Calculated properties

## B₃Si (Imma, #74)
SOGGA11 results
calculated widest gap near the Fermi level: 1.432 eV
calculated gap between filled and empty levels: 1.432 eV
observed: band gap 2.0 eV (diffuse reflectance)

## mitrofanovite Pt₃Te₄ (R3̄m, #166), rhodium-on-platinum substitution (next to 3 Pt and 3 Te), 16.7% Rh doping
vdW-DF3-opt2 results
density of states within about 0.4 eV of the Fermi level: 0.400 states/eV per atom

## orthorhombic perovskite samarium scandium oxide (100) surface, film 5.7 angstroms in thickness
PBEsol results
net moment: 1.0 μB/atom

## AgAlTe2 (I-42d), W substituting for Al, 1 in 8
TM results
net spin moment of the cell: 1 μB
largest spin moment on one atom: 0.664 μB

## PdAuIn (112̄0) surface (R3̄m, #166), film 8.8 angstroms in thickness
r²SCAN+SOC results
work function: 4.4 eV

## CdI2-type SiS2 (P-3m1), Cd substituting for Si, 1 in 9
HSE06 results
remark: doubtful: it includes the strain energy of another functional's geometry
substitution energy: 3.5 eV

## NaAgN₂O₄ (Fdd2, #43)
PET-OMAD-S+D3(BJ) (machine-learned potential) results
remark: doubtful: it relaxed to a cell whose proportions differ from the given one's by over 8%
volume: 13 Å³/atom
observed: volume 14.39 Å³/atom (diffraction)

## Ce₄Fe₃B₆ (R3̄m, #166)
PBEsol results
lattice constant a: 5.196 Å
lattice constant c: 21.13 Å